compound  symmetry  system  method  remark  result  expt.
ThNiSn  F-43m  (100) surface, no spin  r2SCAN meta-GGA  -  workfunction 3.61 eV  -
B2 MnNi  -  -  r2SCAN meta-GGA  -  average volume per atom 12.5 Å³/atom  volume = 13.23 Å³/atom (diffraction)
orthorhombic hafnium zirconium gallium nitride (Hf$_2$ZrGaN)  Cmcm  (001)-oriented surface  r2SCAN meta-GGA  -  γ$_{surf}$ 2.12 J m⁻²  -
Bi2ZnSr(101) surface  No. 139  -  DFT (PBEsol)  -  workfunction 3.77 eV  -
Ti$_4$GaC$_3$ MAX phase  -  -  r2SCAN meta-GGA  -  elongation of the Wulff shape 1.15; flatness of the equilibrium crystal shape 1; percentage of total facet area from the dominant form in the equilibrium morphology 43 %; Wulff-shape surface energy Σγ_hkl A$_{hkl}$/ΣA_hkl 2.27 J m⁻²; formation energy at a particle size of 5 nm -0.717 eV per atom; particle sphericity from the Wulff construction 0.90  -
double perovskite NaLa$_2$TaO$_6$  -  -  r2SCAN meta-GGA  -  shear modulus 56 GPa; Young's modulus E 143 GPa  -
rhombohedral BiAlO$_3$  R3c  -  HSE06+D3  -  E$_{form}$ -2.20 eV per atom  -
monoclinic Tb-Mg-Ir compound Tb$_2$MgIr$_2$ (001) surface  C2/c  -  r2SCAN meta-GGA  -  workfunction 3.06 eV  -
trigonal barium magnesium oxide (BaMgO$_2$)  P3$_1$21  point defect H$_\text{i}$  derived from the study of a defect (r²SCAN, against HSE06's band edges), and from the study of self-trapping (r²SCAN, with the carrier's self-interaction removed)  -  energy cost of replacing a hole with a proton -0.94 eV  -
Y2Mn2O7  Fd-3m  -  r²SCAN, with HSE06's ε∞  -  highest optical phonon frequency for q → 0 including the nonanalytic term 713 cm-1  -
GeSb2S4  R3m  -  HSE06 hybrid DFT  -  theoretical minimum direct band gap 0.24 eV; theoretical band-gap energy (incl. SOC) 0.13 eV  -
monoclinic Cu$_2$GeTeS$_2$  Cc  -  HSE06 hybrid DFT  -  theoretical minimum direct band gap 1.38 eV; theoretical band-gap energy (incl. SOC) 1.33 eV; ρ 5.10 g cm⁻³; formation energy ΔE$_{cp}$ relative to the most competing phases 5 meV atom⁻¹  -
orthorhombic Ca-Pd-Bi compound Ca$_2$Pd$_2$Bi  Immm  -  r2SCAN meta-GGA  -  energy cost of the most favourable interchange of two atoms of different species 0.84 eV  -
trigonal Bi$_4$As$_2$Se$_3$  P$\bar{3}$m1  point defect Yb$_\text{Bi}$  the study of a defect (r²SCAN+rVV10, against HSE06's band edges)  -  defect formation energy E$_f$ (E$_F$ at midgap, most favorable chemical potentials) 0.72 eV  -
orthorhombic lead platinum oxide (Pb$_2$PtO$_6$)  Pnnm  -  r2SCAN meta-GGA  -  ρ 9.39 g cm⁻³; formation energy ΔE$_{cp}$ relative to the most competing phases 18 meV atom⁻¹; cohesive energy of the solid 4.02 eV per atom  -
ecandrewsite (ZnTiO$_3$)  -  -  r2SCAN meta-GGA  -  clamped-ion permittivity ε$_∞$ computed with the r2SCAN functional 5.32  -
Ba3Ti3O6(BO3)2  P-62m  -  HSE06 hybrid DFT  -  theoretical energy gap 3.76 eV  -
orthorhombic As$_2$O$_5$  -  -  r2SCAN meta-GGA  -  total magnetic moment per atom 0.00 μ_B/atom  -
Rb2TeCl4  I4/mmm  neutral Te vacancy, Te-rich  r²SCAN+rVV10  -  formation energy E$_f$ 2.08 eV  -
half-Heusler ZrCoSb  -  -  HSE06 hybrid DFT  -  theoretical minimum direct band gap 2.53 eV; theoretical band-gap energy (incl. SOC) 1.55 eV  -
orthorhombic Li$_2$Si$_3$O$_7$  Pbcm  -  HSE06 hybrid DFT  -  theoretical energy gap 7.19 eV  -
LiTiCoGe  F-43m  (331) surface, no spin  DFT (PBEsol)  may be polar  γ$_{surf}$ 1.99 J m⁻²  -
orthorhombic ThOs$_2$SiC  Cmcm  -  r²SCAN+rVV10  -  E$_{form}$ -0.58 eV per atom  -
tetragonal manganese aluminum germanide (Mn$_3$Al$_2$Ge)  P4/mmm  -  r2SCAN meta-GGA  -  surface energy γ of the lowest-energy face in its most stable termination 0.85 J m⁻²; Φ (lowest-energy face, lowest-energy termination) 5.14 eV  -